trigonal ScCrTeO6 (space group P-31c); r²SCAN+U, at 300 K with vibrations; r2SCAN+U volume at 300 K including vibrational effects 11.30 A^3/atom
Si15CS32 (space group I-4); B3LYP; cell volume per atom 23.5 A^3/atom
L12 MgPt3, neutral missing Pt atom (v_Pt); r²SCAN; total magnetic moment change ΔM upon vacancy formation 0.00 μ_B
gamma-Ni2SiO4; r²SCAN+U; pressure derivative of the highest zone-centre vibrational frequency 4.35 cm⁻¹ per GPa; mode Grüneisen parameter of the highest-frequency zone-center phonon 1.17; pressure coefficient of the highest-frequency Raman mode 4.35 cm⁻¹ per GPa; lowest Grüneisen coefficient of Brillouin-zone-centre vibrations with frequencies exceeding 50 cm⁻¹ 0.70; bulk modulus from hydrostatic compression 225 GPa; maximum phonon frequency ω_max at the Gamma point (no NAC) 838 cm^-1 [measured: highest zone-centre phonon = 849 cm⁻¹ (spinel, Raman)]